Computed values

According to DFT-r2SCAN, cubic InP in F-43m, cubic has a theoretical minimum vertical band gap of 1.028 eV. In experiments on it, the band gap is 1.42 eV (Varshni fit to 0 K).
According to DFT-PBEsol, RbF(001) in Fm-3m, cubic (film 8.2 angstroms in thickness) has an ionisation energy of 5.45 eV.
According to PET-MAD-S 1.6 (machine-learned potential), PdTiGe(10-10) in P-62m, hexagonal (film 3.8 angstroms in thickness) has a surface formation energy of 1.82 J/m².
At the WC level, CdSiN$_{2}$(11-20) in R3m, rhombohedral (film 4.7 angstroms in thickness) shows an electron affinity (EA) of 4.55 eV.
At the DFT-PBEsol level, Al$_{3}$Pt$_{2}$ in P-3m1, trigonal (remark: doubtful: it includes the strain energy of another functional's geometry) shows an E$_{form}$ of -1.00 eV per atom. Measurements on it find a formation enthalpy of -475 kJ/mol (quoted from the de Boer and Pretorius compilations).
According to LDA (VWN), FeCu in P4/mmm has an electronic density of states near the Fermi level (within about 0.2 eV) of 1.032 states/eV per atom, an average band velocity magnitude at E$_{F}$ of 3.465 10⁵ m/s, a DOS spin polarization near E$_{F}$ of -56.31 % and a largest single-site spin moment (m$_{max}$) of 2.341 μB. In the lab, Fe0.5Cu0.5 (alloy, Fm-3m) shows an ordered moment of 2.35 μB (for Fe, low-temperature saturation magnetization).
According to PET-OMat-S (machine-learned potential), InGaAl2As2Sb2 in Fmm2 has a bulk elastic modulus of 51 GPa.
According to HSE06@PBE, MgZn3Ge4O12 in C2 has a theoretical energy gap of 4.20 eV.